DFT results

PdBrF (P3m1, trigonal) by HSE06 with spin-orbit coupling => computed electronic band gap 2.27 eV
Ba3Al2Si4 (P-3m1) by r2SCAN => B0 52 GPa
BaSr2Al2HfO8 (P-3, trigonal) by HSE06 => computed electronic band gap 5.42 eV
HoOCl (P4/nmm, tetragonal) by HSE06 (remark: 4f levels left out) => computed minimum direct band gap 6.49 eV
SrS (Pm-3m, cubic) by HSE06 => computed minimum direct band gap 2.85 eV, ρ_calc 4.11 g/cm3, ΔE vs. competing phases 306 meV atom⁻¹; vs observed: SrS (NaCl type, Fm-3m): smallest direct gap 4.83 eV (single crystal, 2 K, direct gap at X point), density 3.7 g/cm³
ordered Rb0.5Na2.5As (R-3m, rhombohedral) by HSE06 => computed minimum direct band gap 0.55 eV
T2-MgAl2C2 by r2SCAN+rVV10 => average volume per atom 11.3 Å3/atom; vs observed: volume 11.49 Å³/atom (298 K, diffraction)
BaSr2IrO5 (Immm, orthorhombic) by r2SCAN => B0 124 GPa
NaLiS (P-43m, cubic) by r2SCANh => formation energy -1.37 eV per atom
EuPd2Cd2 (I4/mmm) by r2SCAN => magnetization M 1.40 μB per atom
GeIrS (P21/c) by r2SCAN => formation energy -0.53 eV per atom
SbF3 (P63, hexagonal) by r2SCAN+D3 => formation energy -2.45 eV per atom; vs observed: SbF3 (orthorhombic, Ama2): formation enthalpy -915.5 kJ/mol (298 K)
Ag2PdCl4 (C2/m, monoclinic) by HSE06 with spin-orbit coupling => difference between the direct and fundamental band gaps (HSE06+SOC) 0.46 eV, Eg(HSE06) − Eg(HSE06+SOC) 0.00 eV
K2PtBr6 (I4/m, tetragonal) by r2SCAN+rVV10 => magnetization M 0.00 μB per atom
RbVSe2 (P-1, triclinic) by r2SCAN+rVV10 => average volume per atom 30.3 Å3/atom
NaH (P63/mmc, hexagonal) by r2SCAN => shear modulus μ 9.8 GPa, E 25.2 GPa
AgTaO3 (R-3, rhombohedral) by HSE06 => computed electronic band gap 3.95 eV
LuY2O3Cl3 (P4/nmm) by r2SCAN+D4 => magnetization M 0.00 μB per atom
Li4Pt3O8 (R-3m, rhombohedral), compare: mixture by LDA against the same mixture => formation energy with respect to competing phases (LDA) 41 meV atom⁻¹
MnGeF8 (C2/c, monoclinic) by r2SCAN+U => ΔV/V0 on Li insertion 10.9 %, average Li insertion potential vs. Li metal 5.68 V, average binding energy Eb of Li in the voids of the host lattice 5.68 eV per atom, number of Li atoms inserted per formula unit 1, decomposition energy after filling with lithium (negative if stable) 29 meV atom⁻¹
Li4MnSn2O7 (C2/c, monoclinic) by r2SCAN+U => average volume per atom 10.0 Å3/atom
GdRu (Pm-3m, cubic) by r2SCAN => shear modulus μ 45 GPa, E 119 GPa
LuTeBr (P4/mmm, tetragonal) by HSE06 => computed minimum direct band gap 1.35 eV
FeGa3 (P42/mnm, tetragonal) by r2SCAN => formation energy -0.10 eV per atom; vs observed: formation enthalpy -99.2 kJ/mol, or -0.257 eV/atom (powder, 298 K, direct synthesis calorimetry)